Computed values

With PBEsol+D3(BJ), we obtain for Na₉NTe₃ (Pm-3m) a cell volume per atom of 23.9 Å^3/atom.
Calculations on NiCu6 (R-3m) with PET-OMat-S (machine-learned potential) yield a cell volume per atom of 11.7 Å^3/atom.
With PBEsol, we obtain for L12 VPd₃ (uniaxial [001] strain of +4.5%) a cell volume per atom of 14.3 Å^3/atom. In the lab, unstrained VPd3 (I4/mmm) shows a volume of 14.34 Å³/atom (diffraction).
Calculations on Mg₅Sc₃ (Cmmm) with PBEsol yield a ΔHf of -0.03 eV per atom.
With LDA, we obtain for MoSnO₂ (P3m1) a near-Fermi-level density of states (DOS, window half-width ≈ 0.2 eV) of 0.418 states/eV per atom and a Fermi-surface average of vF of 5.937 10⁵ m/s.
With M08-HX, we obtain for Tl₂HgSnS₄ (C2) a calculated direct band gap of 4.227 eV.
Calculations on In₂AlPAs₂ (Imm2) with HSE06 yield a calculated VBM–CBM gap of 1.21 eV.
Calculations on UCoAs₂ (P4/nmm) with HSE06 yield a total magnetic moment per atom of 0.65 μ_B/atom. In experiments on UCoAs2 (P4/nmm), the net moment is 0.45 μB/atom (roughly).
Calculations on BaAg₂MnSe₄ (I222) with r2SCAN yield a cell volume per atom of 25.9 Å^3/atom.
With SevenNet-0 (machine-learned potential), we obtain for Cu₂SiSe₄ (I-42m) a C44 of 15.70 GPa, a VRH Poisson's ratio of 0.366, a longitudinal acoustic velocity (polycrystalline average) of 3.204 km s⁻¹, a speed of sound (shear waves, polycrystal) of 1.475 km s⁻¹ and a Debye temperature from elastic wave velocities of 174.5 K.
Calculations on Zr₂Ag₂In₃Sn (Fmmm) with HSE06 yield a cell volume per atom of 20.8 Å^3/atom.
With r²SCAN+rVV10, we obtain for YLu₅Ru₄Ni₂ (I4/mmm) a cell volume per atom of 18.0 Å^3/atom.
Calculations on C20H10N2 (P-1) with HSE06+D3(BJ) yield a calculated direct band gap of 1.537 eV and a mh* (harmonic average over directions) of 2.932 m0.
With LDA, we obtain for PdNi₂InSb (P3m1) a cell volume per atom of 15.6 Å^3/atom.
With r²SCAN+SOC, we obtain for Tl₃Bi₃Te₅Se (Cm) (remark: doubtful: it includes the strain energy of another functional's geometry) a ΔHf of -0.27 eV per atom.
Calculations on Hg2Be2SeTe3 (P3m1) (+2.4% biaxial strain in the (10-10) plane, other dimensions held) with PET-OMAD-S (machine-learned potential) yield an E(ε) − E(0) of 11.22 meV atom⁻¹ and an average in-plane stress (σxx + σyy)/2 (tensile > 0) of 2.672 GPa.
Calculations on NbPdSi (Pnma) (uniaxial [100] strain of +2%) with PBEsol yield a calculated VBM–CBM gap of 0.00 eV.
With PBEsol, we obtain for AgAsF₄ (P4/mmm) (remark: without LO-TO splitting) a maximum zone-center phonon frequency (no LO-TO splitting) of 399 cm^-1.
With PBEsol, we obtain for TiFe4In (F-43m) (+2.4% biaxial strain in the (111) plane, other dimensions held) (remark: doubtful) a mean distance to the closest neighbouring atom of 2.536 Å, a shortest In–X distance (X in the first shell) of 2.814 Å and a longest center-to-vertex distance in the In coordination polyhedron of 2.977 Å.
Calculations on Na₂AgAsSeS₃ (Cm) with PBEsol yield a cell volume per atom of 23.1 Å^3/atom.
Calculations on Au₃AlSbP (P2₁/m) with PBEsol yield a cell volume per atom of 18.8 Å^3/atom.
Calculations on SnCd₂S₂Se (I4mm) with PBEsol+D3(BJ) (remark: doubtful: it includes the strain energy of another functional's geometry) yield a ΔHf of -0.56 eV per atom.
Calculations on CrTiBr₅ (Immm) with TM yield a total magnetic moment per atom of 0.71 μ_B/atom.
With HSE06, we obtain for Ba₂PdSe (R-3m) a C33 of 57.17 GPa, a C44 of 21.40 GPa, a VRH Poisson's ratio of 0.287, a longitudinal acoustic velocity (polycrystalline average) of 3.331 km s⁻¹, a speed of sound (shear waves, polycrystal) of 1.819 km s⁻¹ and a Debye temperature from elastic wave velocities of 183.1 K.
Calculations on NaGaSe₂ (Ibam) with PET-OMat-S+D3(BJ) (machine-learned potential) yield a cell volume per atom of 22.2 Å^3/atom.
With SevenNet-l3i5 (machine-learned potential), we obtain for Ti₄Mo₃ (C2/m) a Hill shear modulus of 29.37 GPa, an isotropic Young's modulus in the Voigt–Reuss–Hill (VRH) scheme of 83.16 GPa, a VRH Poisson's ratio of 0.416, a longitudinal acoustic velocity (polycrystalline average) of 5.360 km s⁻¹, a speed of sound (shear waves, polycrystal) of 2.035 km s⁻¹ and a Debye temperature from elastic wave velocities of 272.6 K.
With HSE06+D3(BJ), we obtain for ordered GeS₀.₈Se₁.₂ (P3m1) (remark: doubtful: it includes the strain energy of another functional's geometry) a ΔHf of -0.25 eV per atom.
Calculations on ordered Sn₀.₂₅Ge₀.₆₂₅Si₀.₁₂₅ (Pmm2) with PBEsol yield a cell volume per atom of 25.3 Å^3/atom.
Calculations on tungsten diarsenide (C2/m) (+0.8% isotropic strain within the (001) plane) with HSE06 yield a calculated VBM–CBM gap of 0.00 eV.
Calculations on Zr2InN (R3m) with r2SCAN yield a near-Fermi-level density of states (DOS, window half-width ≈ 0.2 eV) of 0.426 states/eV per atom and a Fermi-surface average of vF of 4.222 10⁵ m/s.
With r²SCAN+D3(BJ), we obtain for C₆H₅ClN₂ (P-1) a longest center-to-vertex distance in the N coordination polyhedron of 1.154 Å.
Calculations on HfSn₄S₈Se₂ (C2/m) (-3% isotropic strain within the (001) plane) with r²SCAN+D3(BJ) yield a cell volume per atom of 23.0 Å^3/atom.